Within DFT-r2SCAN, ZnSiN2 (#166) is found to have a lattice parameter a of 2.821 Å, a unit cell dimension c of 14.91 Å, a crystal density of 5.889 g/cm³, an average nearest-neighbour interatomic distance of 1.986 Å, a shortest bond length from Si to its first coordination sphere of 1.915 Å and a longest Si–neighbour distance in the first coordination sphere of 1.915 Å. Mg2TaIn (#123) was studied in DFT-PBEsol, where its (ρλ)_avg over directions equals 19.11 10⁻¹⁶ Ω m², its ρλ perpendicular to the c-axis equals 19.54 10⁻¹⁶ Ω m², its ρ × λ parallel to the c axis equals 18.30 10⁻¹⁶ Ω m², its νH equals 0.233, its longitudinal acoustic velocity (polycrystalline average) equals 4.676 km s⁻¹ and its speed of sound (shear waves, polycrystal) equals 2.758 km s⁻¹. Au2NiAg3In2 (#21) was studied in SevenNet-0 (machine-learned potential), where its speed of sound (shear waves, polycrystal) equals 0.929 km s⁻¹ and its Debye temperature ΘD from the average sound velocity equals 120.2 K. Ga7As2Sb5 (#160) was studied in DFT-r2SCAN (remark: without LO-TO splitting), where its highest phonon wavenumber at q = 0 (without LO–TO splitting) equals 252 cm^-1. Within DFT-r2SCAN, BeZn3Se4 (#121) is found to have an average volume per atom of 21.2 Å3/atom. ZrTiNbPd (#35) was studied in r2SCAN+rVV10, where its average volume per atom equals 17.7 Å3/atom. Within DFT-r2SCAN, Hf2CSn (#160) is found to have an average volume per atom of 17.3 Å3/atom. In the lab, unstrained Mg2SiO4 (forsterite, Pnma) shows a density of 3.27 g/cm³ (printed as specific gravity). Mg2SiO4 (P-3m1) (+3% biaxial strain in the (0001) plane) was studied in DFT-r2SCAN, where its lattice parameter a equals 6.117 Å, its unit cell dimension c equals 4.727 Å, its crystal density equals 3.050 g/cm³, its average nearest-neighbour interatomic distance equals 1.782 Å, its shortest bond length from O to its first coordination sphere equals 1.616 Å and its longest O–neighbour distance in the first coordination sphere equals 1.659 Å. Within DFT-PBEsol, InAl3P4 (Cm) (remark: without LO-TO splitting) is found to have a highest phonon wavenumber at q = 0 (without LO–TO splitting) of 439 cm^-1. Within PET-OMAD-S (machine-learned potential), Al2InP3 (#182) ((10-10) biaxial strain, ε∥ = -3.6%, ε⊥ = 0) (remark: without LO-TO splitting) is found to have a highest phonon wavenumber at q = 0 (without LO–TO splitting) of 401 cm^-1. In the lab, SnO2 (rutile, P42/mnm) shows a band gap of 3.6 eV (single crystal). Within DFT-r2SCAN, SnO2 (#12) is found to have a theoretical band gap Eg of 2.44 eV. Hg4SSe2Te (#160) was studied in PET-OMat-S (machine-learned potential), where its second-order elastic constant C44 equals 11.79 GPa, its νH equals 0.345, its longitudinal acoustic velocity (polycrystalline average) equals 2.794 km s⁻¹, its speed of sound (shear waves, polycrystal) equals 1.358 km s⁻¹ and its Debye temperature ΘD from the average sound velocity equals 144.1 K. La4SiGeS2 (#119) was studied in DFT-PBEsol (remark: doubtful), where its e-ph resistivity at 300 K (I ∥ ab) equals 85.19 μΩ cm, its phonon-limited electrical resistivity ρc at 300 K equals 91.08 μΩ cm, its λep equals 0.160 and its mean free path of electrons at 300 K equals 7.830 nm. Within HSE12, SnHg2TeSSe (#4) is found to have a theoretical Eg (direct) of 2.172 eV. Ta2HfC3 (Immm) (on the lattice of Ta2TiC3) was studied in DFT-r2SCAN, where its electrical resistivity at 300 K equals 13.3 μΩ cm. H-phase Ti2AlN (ε_[1-100] = +1%, uniaxial) was studied in TPSS, where its DOS near EF (about ±0.2 eV) equals 0.467 states/eV per atom. OsHBr6 (#12) (at a pressure of 8 GPa) was studied in mBEEF, where its largest atomic spin magnetic moment equals 1.522 μ_B. In the lab, ZnSe (F-43m) shows a volume of 22.55 Å³/atom (diffraction). zinc blende ZnSe (#216) was studied in r2SCAN+D3(BJ)-ATM, where its average volume per atom equals 22.5 Å3/atom. Within DFT-PBEsol, Ni6Te3Se (#146) is found to have a DOS near EF (about ±0.2 eV) of 0.368 states/eV per atom, a G_VRH of 45.77 GPa, a VRH Young's modulus of 120.8 GPa, a second-order elastic constant C11 of 182.1 GPa, a second-order elastic constant C12 of 99.70 GPa and a second-order elastic constant C13 of 65.27 GPa. When unstrained YVO4 (I41/amd) is measured, the refractive index is 1.97 (at 800 nm). Within HSE06+BSE, YVO4 (#141) ([001], [100] shear strain component = +4.5%) is found to have a binding energy E_bind of the lowest momentum-direct exciton of 1.051 eV, a spectral position of the lowest-energy bright exciton of 4.057 eV and a real part of the complex refractive index at 589 nm with excitonic effects of 2.102. Within DFT-r2SCAN, Ba3MgO (#221) (-2% (001) biaxial strain) is found to have a DOS near EF (about ±0.2 eV) of 0.850 states/eV per atom, an E_strain of 1.988 meV atom⁻¹ and an average in-plane stress (tensile positive) of -0.547 GPa. 2Ha-TaSe2 (ε_[1-100] = -1.6%, uniaxial) was studied in r2SCAN+D3(BJ), where its DOS near EF (about ±0.2 eV) equals 0.772 states/eV per atom, its E_strain equals 2.592 meV atom⁻¹ and its uniaxial normal stress (compression negative) equals -2.368 GPa. Within SevenNet-0 (machine-learned potential), LiSrCuCl5F (P1) is found to have a heat of formation of -1.60 eV per atom. Within DFT-r2SCAN, Cu5Sn (R32) (remark: without LO-TO splitting) is found to have a highest phonon wavenumber at q = 0 (without LO–TO splitting) of 234 cm^-1.